Simulation summary

fluorite-type AuIn$_{2}$; DFT-r2SCAN; mass density 9.97 g/cm^3; energy relative to competing phases -63 meV atom⁻¹; E$_{coh}$ per atom 3.04 eV atom⁻¹; Fermi-level density of states 0.33 per eV per atom; vs observed: density 10.3 g/cm³
Hf$_{4}$IrNi (I422, No. 97); DFT-r2SCAN; formation enthalpy -0.53 eV atom⁻¹
Ag2PbHgSe3S (Cm); r2SCAN+rVV10; mass density 6.74 g/cm^3; energy relative to competing phases 117 meV atom⁻¹; E$_{coh}$ per atom 2.84 eV atom⁻¹; Fermi-level density of states 0.08 per eV per atom
Ti3Nb2C4 (C2/m); DFT-r2SCAN; formation enthalpy -0.86 eV atom⁻¹
Sr2NbN3 (C2/c); DFT-r2SCAN; net magnetization 0.00 μ_B/atom
Cu$_{8}$Se$_{6}$Si (Pmn2$_{1}$, No. 31); DFT-HSE06; theoretical band gap 1.33 eV; vs observed: Cu8Se6Si (phase matching PDF 00-039-1200, Pmn21): band gap 1.33 eV (film, photoluminescence)
CdIn$_{3}$Sr$_{2}$ (P3m1, No. 156); r2SCAN+rVV10; Wulff-shape surface energy Σγ_hkl A$_{hkl}$/ΣA_hkl 0.77 J/m^2; relative area of the most exposed facet family in the Wulff construction 45 %; particle flatness (Wulff model) 1.254; elongation of the equilibrium crystal habit 1; equilibrium morphology sphericity 0.93; energy of formation of a 5 nm nanocrystal -0.364 eV atom⁻¹
Pr$_{3}$Si$_{2}$ (P4/mbm, No. 127); DFT-r2SCAN; bulk elastic modulus 65 GPa
Y2ScIn (P21/m); DFT-r2SCAN; net magnetization 0.00 μ_B/atom
Ga$_{3}$Pd$_{4}$Sm$_{2}$ (C2/m, No. 12); DFT-r2SCAN (remark: 4f levels left out); theoretical band gap 0.00 eV
Ag$_{2}$PtSe (110) (Cmcm, No. 63); RPBE; vacuum work function 4.04 eV
2H-LiS$_{2}$Ta, V$_{Li}$; the study of a defect (r2SCAN, against HSE06's band edges); defect formation energy at mid-gap under the most favorable growth conditions -0.87 eV
GaSr$_{4}$Zn$_{3}$ (001) (Pmm2, No. 25); RPBE (remark: relaxed again to a c axis 8% longer than its try's); DFT (RPBE) adsorption energy for N* -0.47 eV
ordered CdTe$_{0.2}$S$_{0.8}$ (100) (I-4m2, No. 119); DFT-r2SCAN (remark: on (100), C next to Cd, H to Cd and S); ΔE‡_diss(CH$_{4}$*, r²SCAN) 2.11 eV; dissociative adsorption barrier of gas-phase CH$_{4}$ (r2SCAN) 1.97 eV; DFT-r2SCAN transition-state energy for bond cleavage in CH$_{4}$ 1.97 eV
Pd$_{2}$SrZn$_{2}$ (103) (I4/mmm, No. 139); the study of adsorption in HSE06 (starting from r2SCAN's structures); HSE06 adsorption energy of H -0.496 eV; ΔE$_{ads}$(CO) at the HSE06 level -1.04 eV; ΔE$_{ads}$(H) − ΔE$_{ads}$(CO) (HSE06) 0.55 eV
wurtzite indium monoantimonide, Zn$_{i}$; the study of a defect in HSE06 (with r2SCAN+rVV10's lattice and size correction); HSE06 donor charge transition level below the conduction band minimum 0.20 eV; deepest defect transition level measured from the nearer of the VBM and CBM (HSE06) 0.17 eV